Computed values

We ran LDA on the strontium lanthanum germanide SrLaGe4 (space group P6/mmm) and found that its average volume per atom is 23.4 Å³ per atom.
When gamma-Si3N4 (space group Fd-3m) is calculated with PBE, the average volume per atom is 8.4 Å³ per atom. Experiment gives Si3N4 (P63/m) a volume of 10.39 Å³/atom (200 K, diffraction).
We ran PBEsol on ZrGeSi4O12 (space group C222) and found that its average volume per atom is 15.8 Å³ per atom.
We ran GFN1-xTB (tight binding) on Si5C4Ge (space group P1) and found that its average volume per atom is 13.3 Å³ per atom.